{"formula": "Pd(111)", "case": "18.2 Å film", "observed": "work function = 5.67 eV ((111) face, from a review of measurements)", "xc": "DFT (PBE)", "work function [eV]": 5.22}
{"formula": "rhombohedral Bi(11-20)", "case": "13.7 Å film", "observed": "Bi (rhombohedral, R-3m): work function = 4.34 eV", "xc": "DFT (PBE)", "work function [eV]": 4.03}
{"formula": "Hf1 S1 Se1", "case": "V_Hf× (next to 4 S and 2 Se) in a sheet, 36-atom cell", "xc": "DFT (PBE)", "work function [eV]": 6.28}
{"formula": "C2 Nb1 Ta1(11-20)", "sg": "P-6m2, #187", "case": "7.6 Å film", "xc": "DFT (PBEsol)", "work function [eV]": 3.55}
{"formula": "Co1 Ni1 Si4(11-20)", "sg": "R-3m, #166", "case": "5.7 Å film", "xc": "DFT (PBEsol)", "work function [eV]": 4.94}
{"formula": "Nb1 S2 Se2 W1", "sg": "Cm, #8", "case": "two-dimensional (2D) nanosheet, 1 layer", "xc": "PBE+D3(BJ)", "remark": "doubtful", "work function [eV]": 5.35}
{"formula": "orthorhombic Cu2GeSe3", "sg": "Imm2", "case": "(010) surface, 17.8 Å film", "xc": "DFT (PBE)", "work function [eV]": 4.81}
{"formula": "TiMo2", "sg": "P21/m", "case": "(010) surface, 4.4 Å film", "xc": "DFT (PBE)", "work function [eV]": 4.01}
{"formula": "Pt2Pd3", "sg": "Immm", "case": "(001) surface, 13.9 Å film", "xc": "DFT (PBE)", "work function [eV]": 4.90}
{"formula": "HfWN2", "sg": "P-6m2", "case": "(11-20) surface, 8.7 Å film", "xc": "r2SCAN meta-GGA", "work function [eV]": 4.33}
{"formula": "Ta2Sn2Se7S", "case": "sheet", "xc": "DFT (PBE)", "remark": "doubtful", "work function [eV]": 5.18}
{"formula": "La1 Te3", "case": "S_Te (5-fold site) in a sheet, 1 in 24", "xc": "WC", "work function [eV]": 5.32}
{"formula": "Nb3 O8 Ti1(010)", "sg": "Cmmm, #65", "case": "3.5 Å film", "xc": "PW91", "work function [eV]": 5.13}
{"formula": "Al1 Rh1", "case": "(110) surface slab, about 8 Å thick, with Zr for the outermost Al", "xc": "DFT (PBEsol)", "work function [eV]": 4.03}
{"formula": "Mo1 Pt1(100)", "sg": "Pmma, #51", "case": "9.0 Å film", "xc": "DFT (PBE)", "work function [eV]": 5.11}
{"formula": "Au1 Cu1 Sn2(11-20)", "sg": "P-3m1, #164", "case": "4.2 Å film", "xc": "DFT (PBEsol)", "work function [eV]": 4.55}
{"formula": "C2 Ta1 V1(11-20)", "sg": "R-3m, #166", "case": "6.2 Å film", "xc": "DFT (PBE)", "work function [eV]": 4.22}
{"formula": "Cu1 Li2 O2(010)", "sg": "Immm, #71", "case": "7.4 Å film", "xc": "DFT (PBEsol)", "work function [eV]": 3.20}
{"formula": "Se1 Ti1(100)", "sg": "Pnma, #62", "case": "6.4 Å film", "xc": "RPBE", "work function [eV]": 4.55}
{"formula": "SrPdCdGa2", "sg": "P4/nmm", "case": "(100) surface, 8.8 Å film", "xc": "DFT (PBEsol)", "work function [eV]": 3.57}
{"formula": "Cu2 Ni1", "case": "(111) surface slab, about 13 Å thick, with Ta for the outermost Cu", "xc": "RPBE", "work function [eV]": 3.18}
{"formula": "Ge1 Li1 Si1(11-20)", "sg": "R3m, #160", "case": "9.7 Å film", "xc": "RPBE+D3", "work function [eV]": 4.11}
{"formula": "Co1 Ir1 Si2(100)", "sg": "P2_1, #4", "case": "13.7 Å film", "xc": "DFT (PBE)", "work function [eV]": 4.78}
{"formula": "Fe1 Sb4 Ti1(100)", "sg": "I422, #97", "case": "6.6 Å film", "xc": "DFT (PBE)", "work function [eV]": 4.80}
{"formula": "TiTaSi4", "sg": "F222", "case": "(110) surface, 6.2 Å film", "xc": "DFT (PBEsol)", "work function [eV]": 4.29}
{"formula": "B2 TiRu(110)", "sg": "Pm-3m, #221", "case": "6.5 Å film", "xc": "r2SCAN meta-GGA", "work function [eV]": 4.63}
{"formula": "Cu1 O2 Sn1", "sg": "P4mm, #99", "case": "two-dimensional (2D) nanosheet, 1 layer", "xc": "PBEsol+D3", "remark": "doubtful", "work function [eV]": 5.04}
{"formula": "Ge2 Hf1 Ti1(010)", "sg": "Amm2, #38", "case": "5.7 Å film", "xc": "DFT (PBEsol)", "work function [eV]": 4.09}
{"formula": "C49 ZrSi2(001)", "case": "3.7 Å film", "observed": "ZrSi2 (Cmcm): work function = 3.95 eV", "xc": "DFT-LDA", "work function [eV]": 4.40}
{"formula": "Al2 Ru1(100)", "sg": "I4/mmm, #139", "case": "9.5 Å film", "xc": "DFT (PBEsol)", "work function [eV]": 4.36}
{"formula": "B4 Os1 Ru1(110)", "sg": "Pmm2, #25", "case": "12.2 Å film", "xc": "r2SCAN meta-GGA", "work function [eV]": 5.43}
{"formula": "Ga-I(010)", "case": "7.6 Å film", "observed": "Ga (Cmce): work function = 4.2 eV", "xc": "DFT (PBEsol)", "work function [eV]": 4.32}